According to revTPSS, Zr2FeCo3 [R-3m] has a mean atomic volume of 13.5 Å3/atom.

At the DFT-r2SCAN level, RbInTe [Pnma] shows a mean atomic volume of 41.0 Å3/atom.

At the DFT-r2SCAN level, Sc2ZrWO8 [I-4] shows a mean atomic volume of 11.1 Å3/atom.

According to DFT-r2SCAN, BaAu5 [P6/mmm] has a mean atomic volume of 22.2 Å3/atom. Experiment gives it a volume of 21.23 Å³/atom (diffraction).